Calculated properties

Within DFT-PBE, Ni2Th in P4/nmm is found to have a magnetic moment of 0.0 μ_B/atom. Within PET-MAD (on structures that it relaxed, not DFT), the (120) surface of Ni4SiP in Pmn2_1 is found to have a dissociative adsorption barrier of gas-phase H2 (MLIP, on MLIP-relaxed structures) of 0.00 eV and a H2 dissociation barrier from the adsorbed state, with energies and relaxed structures from a machine-learned interatomic potential of 0.07 eV. Within r²SCAN, GaAs–40% GaP solid solution with 10^15.4 cm⁻³ Be doping, grown at 600 °C (anion share 0.7) is found to have a log₁₀ of the free-hole density n_h in cm⁻³ of 15.40, an acceptor ionization energy of 0.0278 eV and a thermodynamic supersaturation of -1.23 eV. Within an optimally tuned hybrid with spin-orbit coupling, Sr4BaO5 in I4/m is found to have a theoretical energy band gap of 4.9 eV. Within DFT-r2SCAN, Ru4SiP in Pmn21 is found to have a ρ of 9.68 g/cc, an energy relative to the most stable decomposition products of 20 meV per atom, a cohesive energy of 5.97 eV atom⁻¹ and a density of states at the Fermi level of 0.81 per eV per atom. Within r²SCAN, In4P3As on In2PAs at +0% strain, anion first (remark: positive if it keeps its carrier in the second material) is found to have a conduction-band offset ΔE_c of 0.151 eV. Within r²SCAN solubility by mass action in a pair-diffusion simulation, Si:As (30 nm, 1×10²¹ cm⁻³) on Si:B (1×10¹⁸ cm⁻³) annealed 0.04 s at 1250 °C with interstitial ratio C_I/C_I* = 0.8 is found to have an active dopant concentration at the surface of 18.7 10¹⁹ cm⁻³. Within HSE06, with the vacuum from r²SCAN+rVV10, the (10-1) surface of InBiP2S6 in P2_1 is found to have an ionization energy I from DFT-HSE06 of 5.73 eV and a depth of the HSE06 conduction band edge below the vacuum level at the most stable surface of 3.72 eV. A H_i center in Pt3La in I4_1/amd was studied in DFT-r2SCAN, where its binding energy of a single interstitial H atom equals -0.07 eV, its volume change on inserting one H atom equals 2.9 Å³ and its total magnetic moment of the cell with one extra H atom relative to the pristine cell equals 0.00 μB. The (010) surface of RbTl3O2F4 in Pmc21 was studied in r²SCAN+rVV10, where its ionization potential (IP) equals 6.7 eV. Ca2NBr in R-3m was studied in DFT-r2SCAN, where its heat of formation equals -1.6 eV atom⁻¹. Within DFT-PBE, nickeline (NiAs) is found to have a volume of 15 Å3/atom. As measured, it has a volume of 14.07 Å³/atom (diffraction).